First-principles data

Q: What does WC give for rhombohedral Al2PSb (#160) (-3% [0001] uniaxial strain)?
A: The calculated E_g^dir is 0.336 eV.

Q: What does DFT-PBEsol give for monoclinic ZrHfGe2Si2 (#5) (-1.5% [001] uniaxial strain)?
A: The lattice parameter a is 5.104 Å, the unit cell dimension b is 8.723 Å, the c is 5.096 Å, the mass density is 7.881 g/cc, the average distance from each atom to its closest neighbor is 2.652 Å and the minimum distance from Si to its nearest neighbors is 2.644 Å.

Task: estimate the DFT-PBE result for trigonal TaRu2N3 (#164) (external pressure of 9 GPa).
Answer: average volume per atom 9.8 Å^3/atom

Task: estimate the DFT-PBE result for ZrSi2O6 (C2) (+1% uniaxial strain along [100]).
Answer: effective mass of electrons 0.67 m0

Task: estimate the SevenNet-l3i5 (machine-learned potential) result for ScGe2TaO6 (Fm-3m).
Answer: average volume per atom 12.9 Å^3/atom

Q: What does DFT-HSE06 give for cubic perovskite PbSnO3 (Pm-3m) (at 6 GPa)?
A: The calculated E_g^dir is 4.409 eV.
In experiments on PbSnO3 (Fd-3m) at ambient pressure, the band gap is 2.8 eV (powder, UV-vis diffuse reflectance).

Task: estimate the DFT-PBEsol result for Co6TiSiGe5 (P6mm) (+0.75% uniaxial strain along [0001]).
Answer: average volume per atom 12.3 Å^3/atom

Q: What does DFT-r2SCAN give for monoclinic TaNbW2O8 (#6) (+1% [001] uniaxial strain)?
A: The DOS near E_F (about ±0.4 eV) is 0.359 states/eV per atom, the E(ε) − E(0) is 0.667 meV/atom and the uniaxial stress (tension positive) is 1.919 GPa.

Task: estimate the WC result for wurtzite AlSb (P63mc).
Answer: calculated E_g^dir 0.983 eV
In the lab, AlSb (F-43m) shows a smallest direct gap of 2.22 eV.

Task: estimate the SevenNet-l3i5 (machine-learned potential) result for FeCo2Ni (I4/mmm).
Answer: average volume per atom 10.6 Å^3/atom

Q: What does DFT-PBEsol give for AlBN2 (P3m1) (-1% biaxial strain in the (0001) plane)?
A: The E(ε) − E(0) is 3.220 meV/atom and the mean in-plane stress σ_∥ (positive = tensile) is -6.162 GPa.

Q: What does r²SCAN+D3(BJ) give for trigonal In3AlGa2P6 (#157) (+2% (0001) biaxial strain)?
A: The orientationally averaged effective hole mass (harmonic average) is 0.274 m0, the E(ε) − E(0) is 9.393 meV/atom and the mean in-plane stress σ_∥ (positive = tensile) is 3.207 GPa.

Q: What does PBE+U give for orthorhombic Sr4HfMn3O12 (#65)?
A: The magnetic moment is 0.17 μB/atom.

Q: What does DFT-PBE give for rhombohedral Be15Dy6Mn8 (#160)?
A: The lattice parameter a is 8.196 Å and the c is 20.00 Å.

Q: What does DFT (LDA) give for orthorhombic In2AlAsSb2 (#44) (+1.2% (100) biaxial strain)?
A: The average volume per atom is 29.9 Å^3/atom.

Q: What does RPBE give for beta-quartz SiO2?
A: The calculated E_g^dir is 6.062 eV.
In the lab, SiO2 (P42/mnm) shows an optical gap of 8.75 eV (single crystal, 290 K, optical absorption threshold).